Q: What does r²SCAN give for Be4IBrF6 (C2, #5)?
A: The density is 2.87 g/cm³, the energy relative to competing phases is 39 meV per atom and the cohesion energy is 4.74 eV atom⁻¹.

Q: What does r²SCAN give for Na5BiMo4O16 (I41/a)?
A: The magnetic moment is 0.0 Bohr magnetons per atom.

Task: estimate the HSE result for LaTlO2 (R-3m, #166).
Answer: calculated energy gap 2.8 eV

Q: What does r²SCAN give for Ca2Ba3Ge3 (I-42m, #121)?
A: The volume is 34 A^3/atom.

Task: estimate the r²SCAN result for SrAl2O4 (P21).
Answer: calculated minimum vertical gap between the valence and conduction bands 5.00 eV
Measurements on it find an optical gap of 6.5 eV (onset of fundamental absorption in VUV spectra).

Task: estimate the r²SCAN result for AuLi2Na2 (P4/nmm, #129).
Answer: energy width of the hyperbolic regime 0.00 eV, CIELAB chroma 5, perceptual lightness L* 94, a* value -1, CIE b* 5 and lowest principal plasma energy 5.43 eV

Q: What does r²SCAN give for AlAgSiSe4 (I-4, #82)?
A: The magnetic moment is 0.0 Bohr magnetons per atom.

Task: estimate the r²SCAN result for BaBeSn3 (Pm-3m).
Answer: calculated energy gap 0.0 eV

Task: estimate the r2SCAN+rVV10 result for Tl2TiS2 (P-3m1).
Answer: E_f -0.9 eV atom⁻¹

Task: estimate the HSE06+D3 result for NaSbO2 (P2_1/m, #11).
Answer: magnetic moment 0.0 Bohr magnetons per atom

Q: What does r2SCAN+rVV10 with independent particles and HSE06's gap, at long wavelengths give for AlWO4 (C2/m)?
A: The Δn(ω→0) in the IPA is 0.435 and the index of refraction n(λ → ∞) at the independent-particle level is 2.32.

Task: estimate the r2SCAN+rVV10 result for Bi2ZnBa (I4/mmm, #139).
Answer: solar absorptivity of a planar surface 51 %, negative of the ratio of the real to the imaginary part of the permittivity at 532 nm 0.00, reflectance at 532 nm 41 %, T_vis (daylight, 10 nm thick film) 34 % and ΔR between polarizations at 532 nm 3 points